First-principles data

N12-SX run on Ca6Se3S2 (C2/m, #12) finished: calculated smallest direct gap = 1.062 eV
LDA (VWN) run on ZnSiS3 (R-3, #148) finished: calculated smallest direct gap = 1.769 eV
M11-L run on Ga2BAs3 (Imm2) finished: calculated smallest direct gap = 1.182 eV
GW (G0W0@HSE06) run on Al7N3Sb4 (R3, #146), keeping the Ga7N3Sb4 lattice finished: calculated smallest direct gap = 1.651 eV
HSE06 run on hexagonal LiO (P63/mmc), +1.6% biaxial strain in the (0001) plane finished: calculated smallest direct gap = 4.307 eV; vs measured: unstrained LiO (P63/mmc): optical gap 3.0 eV (powder, 295 K, UV/Vis diffuse reflectance)
HSE06 run on Mg3HgZn2Te6 (P3m1, #156) finished: calculated smallest direct gap = 1.517 eV
GGA-PBEsol run on Li2ZnSiS2Te2 (C2) finished: calculated smallest direct gap = 1.750 eV
PBEsol0 run on BaSrCa2Sb2O (I4mm, #107), -2.4% biaxial strain parallel to (001) finished: calculated smallest direct gap = 1.704 eV, energy relative to the unstrained cell = 12.05 meV/atom, mean in-plane stress, positive in tension = -2.942 GPa
HSE06 run on BaAgSb (P63/mmc, #194) (remark: doubtful: differences from other cells or methods may come from unequal k-meshes, smearings or other settings) finished: calculated smallest direct gap = 1.105 eV
HISS run on Cd2Hg5Te7 (R3m, #160), keeping the Mg2Hg5Te7 lattice finished: calculated smallest direct gap = 0.510 eV
CAM-B3LYP run on YAgSe2 (P3m1, #156), keeping the YAgS2 lattice finished: calculated smallest direct gap = 5.627 eV
GGA-PBEsol run on ordered CdSe0.2Te0.8 (R3m, #160), -3% biaxial strain parallel to (0001) finished: calculated smallest direct gap = 0.241 eV; vs measured: unstrained CdSe0.2Te0.8 (alloy, F-43m): band gap 1.43 eV (photoluminescence)